DFT results

hexagonal gallium monosulfide by r2SCAN meta-GGA => volume per atom 22 A^3/atom [lab value: volume 21.57 Å³/atom (diffraction)]
stannite copper zinc tin selenide by DFT-LDA => volume per atom 22 A^3/atom [lab value: volume 22.93 Å³/atom (diffraction)]
triclinic cupric tungstate in P-1, #2 by PBE0 => volume per atom 11 A^3/atom [lab value: volume 11.02 Å³/atom (diffraction)]
brownmillerite dicalcium ferrite by B3LYP => volume per atom 13 A^3/atom [lab value: volume 12.46 Å³/atom (300 K, diffraction)]